At the r²SCAN level, BiCuLiO₄ (Imma) (remark: the magnetic order is undecided) shows a maximum local moment m_max of 0.66 Bohr magnetons, a magnetization of 0.00 T and an energy gain of the FM state over the most stable alternative spin configuration of -1 meV per magnetic atom.
According to r2SCAN+rVV10, NPS (Cc) has a volume per atom of 16.6 Å³/atom.
According to r2SCAN+rVV10, CaO₆Pb₂U (P2₁/c) has an incompressibility of 96 GPa.
At the GGA-PBE level, Ag₂GeTe₂ (P-3m1) shows a volume per atom of 25.8 Å³/atom.
At the r2SCAN+rVV10 level, CI₅Y₄ (C2/m) shows a calculated band gap E_g of 0.00 eV.
According to r²SCAN, ZnSeO4·H2O (C2/c) has a density of 3.90 g/cm³, an energy relative to competing phases of -28 meV atom⁻¹ and a cohesive energy of the solid of 3.61 eV atom⁻¹.
At the r²SCAN level, NNaZn (Pmn2₁) shows a formation energy from the elements of -0.13 eV atom⁻¹.
At the r²SCAN level, Pt₂SrZn₃ (P6/mmm) shows an incompressibility of 104 GPa.
According to GGA-PBE, B₂OsTa₂ (P4/mnc) has a volume per atom of 12.0 Å³/atom.
According to GGA-PBE, Y2Zr5O13 (P1) has a density of 5.72 g/cm³, an energy relative to competing phases of 5 meV atom⁻¹ and a cohesive energy of the solid of 7.47 eV atom⁻¹.
According to r2SCAN with spin-orbit coupling, As₄Pt₃Th₃ (I-43d) has a VBM spin splitting (r2SCAN) of 5 meV, a r2SCAN spin splitting at the conduction band minimum of 0.000 meV, an α_R (CBM, r2SCAN) of 0.00 eV Å and a valley splitting Δ_v of the valence band edge at the r²SCAN level of 0.000 meV.
At the r2SCAN+U level, spinel LiO₄Ti₂ shows a volume per atom of 10.7 Å³/atom. In experiments on it, the volume is 10.55 Å³/atom (diffraction).
According to r2SCAN+rVV10, Cs₃S₄Ta (P2₁3) has a volume per atom of 35.9 Å³/atom. As measured, Cs3S4Ta (Pnma) has a volume of 35.46 Å³/atom (153 K, diffraction).
At the r2SCAN+rVV10 level, La2GdO4Br (P4/mmm) (remark: the magnetic order is undecided) shows a maximum local moment m_max of 6.90 Bohr magnetons, a magnetization of 0.00 T and an energy gain of the FM state over the most stable alternative spin configuration of -0.3 meV per magnetic atom.
At the GGA-PBE level, Heusler Co₂HfSn shows a maximum local moment m_max of 1.08 Bohr magnetons, a magnetization of 0.38 T, an absolute DOS spin polarization at E_F of 100 % and an energy gain of the FM state over the most stable alternative spin configuration of 70 meV per magnetic atom. In experiments on it, the saturation moment per atom is 0.3925 μB.
At the GGA-PBE level, B₂Co₃Ti (P6/mmm) (no spin) shows a formation energy from the elements of -0.47 eV atom⁻¹.
According to r²SCAN, Te₂Y (P4/nmm) has a shear modulus of elasticity of 26 GPa and an E of 69 GPa.
According to r2SCAN+U, B₈Fe₃MgO₁₆ (P-4) has a net magnetic moment μ of 0.14 μB/atom.
According to GGA-PBE, hexagonal B₂Mg has a volume per atom of 9.6 Å³/atom. Experiment gives B2Mg (P6/mmm) a volume of 9.68 Å³/atom (diffraction).
According to r²SCAN, BeF₄Mn (Cmcm) has a volume per atom of 11.8 Å³/atom.
According to GGA-PBE, Cl₄MnRb₂ (P2₁/m) has a formation energy from the elements of -1.66 eV atom⁻¹.
According to r²SCAN, InLiNi₂ (Fm-3m) has an incompressibility of 112 GPa.
At the r2SCAN+rVV10 level, CrS₃Sc (R-3) shows a maximum local moment m_max of 2.74 Bohr magnetons, a magnetization of 0.37 T and an energy gain of the FM state over the most stable alternative spin configuration of 2 meV per magnetic atom.
According to r²SCAN, tetragonal Heusler CoRh₂Sb has a volume per atom of 14.6 Å³/atom.
At the r²SCAN level, Al₃CdLa₂ (P6/mmm) shows a net magnetic moment μ of 0.00 μB/atom.
At the r²SCAN level, Cr₂MnN (C222₁) shows a shear modulus of elasticity of 83 GPa and an E of 186 GPa.
According to r2SCAN+rVV10, Te₃Ti₂ (P-3m1) (remark: the magnetic order is undecided) has a net magnetic moment μ of 0.00 μB/atom.
According to r2SCAN+U, SrGd2Fe2O7 (I4/mmm) has a net magnetic moment μ of 0.00 μB/atom.
According to r²SCAN, AlBaF₅ (P2₁/m) has a volume per atom of 14.0 Å³/atom. Measurements on AlBaF5 (P212121) find a volume of 13.55 Å³/atom (diffraction).
According to rev-vdW-DF2, SbTe₂Tl (R-3m) has a calculated band gap E_g of 0.08 eV.
At the r2SCANh level, BaO₆Sb₂ (P6₃/mcm) shows a volume per atom of 15.7 Å³/atom. Experimentally, BaO6Sb2 (P-31m) has a volume of 15.59 Å³/atom (294 K, diffraction).
At the r²SCAN level, LaMnSb₂ (P4/nmm) (remark: the magnetic order is undecided) shows a maximum local moment m_max of 4.17 Bohr magnetons, a magnetization of 0.00 T, an absolute DOS spin polarization at E_F of 0.0 % and an energy gain of the FM state over the most stable alternative spin configuration of -1 meV per magnetic atom.